DFT results

RuCuAl12 (space group Amm2), at 2.5 GPa | DFT-r2SCAN | atomic volume: 15.2 Å^3/atom
BaSrNb$_{2}$O$_{6}$ (barium strontium niobium oxide) (space group #225), -2.25% (001) biaxial strain | DFT-PBE | atomic volume: 13.2 Å^3/atom
ScPb2SbO6 (space group P4/mmm), -3% uniaxial strain along [110] | MACE-MPA-0 (machine-learned potential) | atomic volume: 13.6 Å^3/atom
1T-NbTe$_{2}$ (space group #164), +3% (0001) biaxial strain | PBE+D3(BJ) | atomic volume: 26.1 Å^3/atom [experiment: unstrained NbTe2 (C2/m): volume 26.20 Å³/atom (diffraction)]
Ru2GeSi (space group P21), at 3 GPa | DFT-PBEsol | atomic volume: 13.3 Å^3/atom
rhombohedral BiFeO$_{3}$, uniaxial strain ε = +2% along [0001] | DFT-PBEsol | atomic volume: 12.3 Å^3/atom [experiment: unstrained BiFeO3 (R3c): volume 12.47 Å³/atom (295 K, diffraction)]
HfSi$_{3}$O$_{8}$ (space group #10) | DFT-PBE | atomic volume: 9.2 Å^3/atom
ScSnSe2I (space group I-4m2) | DFT-PBEsol | atomic volume: 32.4 Å^3/atom
Ag$_{3}$Cl$_{2}$Br (space group #71) | GFN1-xTB (tight binding) | atomic volume: 22.9 Å^3/atom
PbSnSTe (space group #59) | PET-OMAD-S (machine-learned potential) | atomic volume: 28.3 Å^3/atom
ε-ZrH$_{2}$, under 12 GPa pressure | DFT-PBEsol | atomic volume: 8.3 Å^3/atom [experiment: ZrH2 (I4/mmm) at ambient pressure: volume 9.25 Å³/atom (diffraction)]
InAl$_{3}$P$_{2}$As$_{2}$ (space group #6), +0.8% (001) biaxial strain | DFT-PBE | atomic volume: 23.7 Å^3/atom
Al$_{4}$PAs$_{2}$Sb (space group #6) | MACE-MPA-0 (machine-learned potential) | atomic volume: 23.9 Å^3/atom
In$_{2}$GaAlN$_{4}$ (indium gallium aluminum nitride) (space group #6) | DFT-PBEsol | atomic volume: 13.0 Å^3/atom
LiMgAuSn (space group F-43m) | DFT-r2SCAN | atomic volume: 18.2 Å^3/atom [experiment: volume 16.89 Å³/atom (diffraction)]
Ru-Ir-Co compound RuIrCo (space group #44), uniaxial strain ε = -2.4% along [001] | PET-OMat-S (machine-learned potential) | atomic volume: 12.8 Å^3/atom
CaCoNiSb$_{2}$ (calcium cobalt nickel antimonide) (space group #119) | DFT-PBEsol | atomic volume: 19.7 Å^3/atom
AuMnSi (gold manganese silicide) (space group #216) | PET-OMat-S (machine-learned potential) | atomic volume: 18.1 Å^3/atom
HfW$_{2}$N$_{3}$ (hafnium tungsten nitride) (space group #164) | DFT-r2SCAN | atomic volume: 10.6 Å^3/atom
ordered Sc$_{0.75}$Ga$_{0.25}$N (space group #187) | PET-OMat-S (machine-learned potential) | atomic volume: 13.1 Å^3/atom
ordered HfGa$_{0.5}$Al$_{0.5}$ (space group #65), -1% (010) biaxial strain | DFT-PBE | atomic volume: 18.4 Å^3/atom
ZnTiRh2 (space group Fm-3m) | r2SCAN+SOC | atomic volume: 13.8 Å^3/atom
ordered Hf$_{0.5}$Zr$_{0.5}$S$_{2}$ (space group #14) | DFT-PBEsol | atomic volume: 21.7 Å^3/atom
GeSe (space group P63/mmc) | vdW-DF-cx | atomic volume: 23.4 Å^3/atom [experiment: GeSe (Pnma): volume 22.57 Å³/atom (diffraction)]
Cd$_{5}$ZnTe$_{6}$ (cadmium zinc telluride) (space group #146) | DFT-PBEsol | atomic volume: 33.1 Å^3/atom
Cu2NiF6 (space group P42/mnm) | PBE+U | atomic volume: 11.7 Å^3/atom
ordered Hf$_{0.5}$Ti$_{0.5}$Si (space group #11) | PET-OMat-S (machine-learned potential) | atomic volume: 16.1 Å^3/atom
Y$_{2}$GaCd$_{2}$As (yttrium gallium cadmium arsenide) (space group #38) | DFT-PBE | atomic volume: 22.9 Å^3/atom
Al3GaP4 (space group Cm) | GFN1-xTB (tight binding) | atomic volume: 21.7 Å^3/atom
GaCN$_{2}$ (space group #194) | PET-OMat-S (machine-learned potential) | atomic volume: 11.9 Å^3/atom
cubic ZrO$_{2}$ | PET-MAD-S 1.6 (machine-learned potential) | atomic volume: 10.9 Å^3/atom [experiment: volume 11.34 Å³/atom (diffraction)]
TiSnS$_{4}$ (titanium tin sulfide) (space group #187) | optB88-vdW | atomic volume: 21.1 Å^3/atom